Computed values

| Crystal | Symmetry | System | Theory | Atomic volume [Å3/atom] | expt. |
|---|---|---|---|---|---|
| Ru₃MgTm₄ | No. 229 | - | r2SCAN | 19.7 | - |
| BiP₅ | No. 2 | - | r²SCAN+rVV10 | 22.1 | - |
| Ag₂BaGe₂ | No. 139 | - | r2SCAN | 23.0 | volume 22.42 Å³/atom (diffraction) |
| Mg5Se4S | Immm | - | HSEsol | 19.5 | - |
| Mn₂Li₆O₇ | No. 2 | - | r²SCAN+U | 8.6 | - |
| Al₂AuTi | No. 123 | - | r2SCAN | 15.7 | - |
| In₃₂OsAs₇P₂₄ | No. 3 | - | r²SCAN+rVV10 | 26.1 | - |
| PbAu₅ | No. 189 | - | r²SCAN+rVV10 | 19.8 | - |
| chalcopyrite GaAgSe₂ | - | - | HSE06+D3 | 24.0 | volume 24.26 Å³/atom (diffraction) |
| SnRh₃B | No. 221 | - | r2SCAN | 13.9 | - |
| Ti₂HfN | No. 12 | - | r2SCAN | 15.1 | - |
| Au₃Zr | No. 59 | - | r2SCAN | 18.3 | - |
| Zr3Hg | Pm-3n | - | r²SCAN+rVV10 | 21.5 | volume 21.48 Å³/atom (diffraction) |
| Ba₂O₅Se | No. 14 | - | PBEsol | 18.4 | - |
| MgAg₃La₃Ca₂F₁₈ | No. 1 | non-spin-polarized | PBE0 | 14.1 | - |
| Al₂CoHf | No. 63 | - | LDA | 14.7 | - |